Calculated properties

Ba2PbZrO6 (space group P4/mmm) / PBEsol (remark: doubtful) / hole mass (harmonic mean over directions) 1.129 m_e
Ba3Al2TiO8 (space group Cm), under biaxial strain of +1% in the (001) plane / PBEsol / energy relative to the unstrained cell 1.207 meV/atom / mean in-plane stress, positive in tension 1.437 GPa
Rb2NaBiCl6 (space group P4/mmm), under biaxial strain of +1% in the (001) plane / PBE / volume 34.5 Å³/atom
InGaAl2S6 (space group R3) / MACE-MPA-0 (machine-learned potential) (remark: without LO-TO splitting) / highest zone-center phonon frequency 340 cm-1
anatase HfO2 / vdW-DF / mean electron effective mass 0.64 m_e
GeSi2 (space group Cm), under biaxial strain of +0.75% in the (001) plane / PBEsol / energy relative to the unstrained cell 1.143 meV/atom / mean in-plane stress, positive in tension 1.185 GPa
Al2B4N3As3 (space group Amm2), fixed Al2B4N3P3 cell / rev-vdW-DF2 / calculated smallest direct gap 0.866 eV
InSe, two-dimensional structure / PBEsol / lattice constant a 4.018 Å / lattice constant b 11.08 Å / mean distance to the nearest neighbour 2.650 Å / height between the outermost atoms 3.373 Å
Mg3Hf3Tl2 (space group Amm2) / LDA / lattice constant a 4.910 Å / lattice constant b 6.319 Å / lattice constant c 10.63 Å / density 10.24 g/cm³ / mean distance to the nearest neighbour 2.948 Å
ferroelectric LiNbO3 (space group R3c) / SevenNet-l3i5 (machine-learned potential) / formation energy -2.48 eV/atom; vs experimental value: formation enthalpy = -1342 kJ/mol (rhombohedral, powder, 298 K, oxide melt solution calorimetry with thermochemical cycle)
K2PbCuBr6 (space group Fm-3m) / PET-OMat-S (machine-learned potential) / volume 33.5 Å³/atom
AgCu2Sb (space group F-43m) / LDA / density of states within about 0.2 eV of the Fermi level 0.334 states/eV per atom / mean Fermi velocity 6.325 10⁵ m/s
A-La2O3 / r2SCAN / energy relative to the Ia-3 structure -1.67 meV/atom
Ga2Al3BAs6 (space group P3m1) / PBE / volume 22.1 Å³/atom
CaAgAs (space group P-62m) / PET-OMAD-S (machine-learned potential) (remark: without LO-TO splitting) / highest zone-center phonon frequency 231 cm-1
Ti3B2Si (space group P6_3/mmc), under biaxial strain of +1.6% in the (0001) plane, other dimensions fixed / PBE / mean distance to the nearest neighbour 2.319 Å / shortest distance from Si to its first shell of neighbours 2.730 Å / longest distance from Si to its first shell of neighbours 2.730 Å
Li2CdSnS4 (space group Pmn2_1) / r2SCAN / static dielectric constant 7.5
PbGeSi14 (space group P-42m), +1.6% uniaxial strain along [001], other dimensions held / HSE06 / calculated smallest direct gap 0.582 eV
SnSiGe2 (space group R3m) / PBE / lowest optical phonon at the zone centre (negative if imaginary) 56.78 cm⁻¹
InScNAs (space group P3m1) / SCAN / hole mass (harmonic mean over directions) 0.217 m_e
B1 CaS, under biaxial strain of +2.4% in the (111) plane / AM05 / static dielectric constant 12.9; vs experimental value: unstrained CaS (Fm-3m): static permittivity = 9.3
Nb2TiTaO8 (space group Cm) / PBEsol / mean distance from the Ta site to its 6 nearest neighbours 2.018 Å
MgZnO2 (space group R-3m), under biaxial strain of +1.2% in the (0001) plane / PBEsol / lowest optical phonon at the zone centre (negative if imaginary) 159.7 cm⁻¹ / mean electronic relative permittivity 4.077 / long-wavelength refractive index (mean over directions) 2.019 / birefringence (extraordinary less ordinary index) -0.030
Y3CrO6 (space group Cmc2_1) / r2SCAN / net magnetic moment 0.30 μB/atom